Bi2 O6 Pb1 Zr1 in R3, R3 order with 80% unlike pairs by DFT-HSE06 => calculated band gap 2.93 eV
Br4 Cu1 In1 in C2/m, at 2 GPa by GLLB-SC (remark: doubtful) => hole mass (harmonic mean over directions) 1.395 m_e
C2 N3 V2 W3 in Pm, -3% biaxial strain in the (001) plane by CHGNet 0.3.0 (machine-learned potential) => energy relative to the unstrained cell 19.93 meV/atom, mean in-plane stress, positive in tension -11.02 GPa
ordered AlAs0.5Sb0.5 in F-43m by DFT-PBEsol => hole mass (harmonic mean over directions) 0.183 m_e
Ba2 O6 V1 Y1 in Fm-3m by PBE+U => volume 14.4 Å³ per atom
Cr1 Mo2 N4 Ti1 in P2/m by DFT-PBE => net moment 0.00 μB per atom
boron nitride in F-43m, at 1.5 GPa by revPBE => mean electron mass 0.39 electron masses
Cd1 O2 Sn1 in P4mm by optB88-vdW => volume 17.3 Å³ per atom
Mn2 Se4 Zn1 in Fd-3m, +1% uniaxial strain along [001] by PW91 => density of states within about 0.4 eV of the Fermi level 0.412 states/eV per atom, spin polarisation near the Fermi level 61.50 %, largest spin moment on one atom 3.762 μB
Cd1 O6 Se2 Tl2 in R-3m by DFT-r2SCAN => energy of formation -1.04 eV per atom
ordered Ta0.5Nb0.5Te4 in P422 by MACE-MPA-0 (machine-learned potential) => energy of formation -0.35 eV per atom
silver gallium telluride in P4/mmm, at 1 GPa by PET-OMat-S (machine-learned potential) => volume 24.8 Å³ per atom [observed: AgGaTe2 (I-42d) at ambient pressure: volume = 29.51 Å³/atom (diffraction)]
F6 K1 Na1 V1 in F-43m by PBE+U => net moment 0.11 μB per atom
Ag1 Ir1 W2 in Pmm2 by DFT-PBE => lowest optical phonon at the zone centre (negative if imaginary) 81.43 cm⁻¹
Mn6 O1 in P-31m, +0.5% uniaxial strain along [0001] by DFT-PBEsol => volume 9.8 Å³ per atom
cubic ScPb2TaO6 in Fm-3m by HSEsol => calculated smallest direct gap 3.554 eV